Simulation summary

compound, symmetry, case, theory, remark, result, measured
CuAlSiSe₄, I-4, (001)-plane biaxial strain: +1.5%, DFT (PBE), -, cell volume per atom 23.7 Å³ per atom, -
B₆N₅As, Cm, -, GFN1-xTB (tight binding), doubtful, directional harmonic mean hole mass ⟨1/mh*⟩⁻¹ 0.533 m_0, -
AuAgIn8, C222, -, DFT (PBE), "doubtful: the k-mesh, or the interpolation on it, may be too coarse", density of states within about 0.2 eV of the Fermi energy 0.403 states/eV per atom, -
Ti₂Si₃C₅, P3m1, at a pressure of 4 GPa, DFT (PBE), -, cell volume per atom 11.4 Å³ per atom, -
hcp Fe, P63/mmc, -, PET-OMAD-S (machine-learned potential), without LO-TO splitting, top zone-centre optical mode 297 cm-1, -
ruthenium boride Ru₂B₃, P6₃/mmc, (0001)-plane biaxial strain: +1%, PET-MAD-S 1.6 (machine-learned potential), -, cell volume per atom 9.5 Å³ per atom, unstrained Ru2B3 (P63/mmc): volume = 9.36 Å³/atom (diffraction)
CoNi₃Ge₂Si₂, Pm, +1% [001] uniaxial strain, r2SCAN meta-GGA, -, density of states within about 0.2 eV of the Fermi energy 0.285 states/eV per atom, -
zirconium oxide ZrO₂, Pca2₁, +2.4% [100] uniaxial strain, DFT-LDA, -, strain-induced change in total energy 5.833 meV/atom; uniaxial stress (tension positive) 7.247 GPa, -